Computed values

| Crystal | Space group | Case | expt. | Method | Remark | Result |
|---|---|---|---|---|---|---|
| Cu$_2$AuSn | F$\bar{4}$3m | - | - | DFT-PBE | - | electronic density of states near the Fermi level (within about 0.2 eV) 0.249 states/eV per atom; avg. Fermi velocity v$_F$ 10.32 10⁵ m/s; C$_{11}$ 90.80 GPa; C$_{12}$ 106.4 GPa; C$_{44}$ 25.53 GPa |
| LaLuS3 | C2/m | - | - | DFT-r2SCAN | - | hole eff. mass (directional harmonic avg.) 0.488 m_e |
| HgMg$_2$Se$_3$ | P$\bar{3}$m1 | - | - | DFT-PBE | - | lowest Γ-point phonon frequency excluding acoustic modes (imaginary reported as negative) -43.15 cm^-1 |
| kesterite Cu$_2$ZnSnSe$_4$ | I$\bar{4}$ | - | band gap 1.0 eV (tetragonal) | DFT-PBEsol | - | calculated VBM–CBM gap 0.00 eV |
| Ni$_4$GeSi$_3$ | Pm | -3% biaxial strain in the (001) plane, other dimensions held | - | DFT-PBEsol | - | calculated VBM–CBM gap 0.00 eV |
| tetragonal perovskite BaTiO$_3$ | - | - | highest zone-centre phonon 520 cm⁻¹ (tetragonal perovskite, powder, 300 K, Raman spectroscopy) | SevenNet-l3i5 (machine-learned potential) | without LO-TO splitting | highest phonon wavenumber at q = 0 (without LO–TO splitting) 561 cm^-1 |
| Y$_2$Si$_3$O$_9$ | P6$_3$/mcm | - | - | DFT (LDA) | - | electron effective mass m* 0.54 m_e |
| ScTeCl | - | atomically thin sheet, +2% uniaxial strain along a shortest lattice vector, other dimensions held | - | r2SCAN+rVV10 | - | calculated minimum direct energy gap 2.374 eV |
| InGaAs$_2$ | P3m1 | - | - | PET-OMAD-S (machine-learned potential) | - | C$_{44}$ 25.48 GPa; Poisson's ratio (Hill) 0.285; empirically predicted hardness H$_V$ 4.429 GPa; polycrystalline longitudinal elastic wave velocity v$_l$ 4.231 km s⁻¹; polycrystalline shear wave velocity 2.321 km s⁻¹; Θ$_D$ (elastic) 261.8 K |
| Cs$_2$TiCl$_6$ | Fm$\bar{3}$m | - | volume 29.64 Å³/atom (diffraction) | PET-OMat-S+D3(BJ) (machine-learned potential) | - | average volume per atom 30.0 Å³/atom |
| Mo$_3$Ni$_3$Ge$_2$Si | P$\bar{6}$ | - | - | DFT-PBE | doubtful: it includes the strain energy of another functional's geometry | enthalpy of formation -0.27 eV per atom |
| GaAl$_3$O$_6$ | Cm | - | - | MACE-MPA-0 (machine-learned potential) | - | enthalpy of formation -2.86 eV per atom |
| MnNiO2 | C2/m | - | - | DFT-PBEsol | - | mean distance d$_{avg}$ of the 6 nearest atoms from the Mn site 2.118 Å |
| Sr2HfMoN4 | C2/m | - | - | SevenNet-l3i5 (machine-learned potential) | - | lowest Γ-point phonon frequency excluding acoustic modes (imaginary reported as negative) -165.2 cm^-1 |
| SnSiGe$_2$ | P3m1 | - | - | PET-MAD-S 1.6+D3(BJ) (machine-learned potential) | - | lowest Γ-point phonon frequency excluding acoustic modes (imaginary reported as negative) 42.03 cm^-1 |
| 1T-PdTe$_2$ | - | at 1 GPa | - | DFT-PBEsol | - | electronic density of states near the Fermi level (within about 0.2 eV) 0.493 states/eV per atom |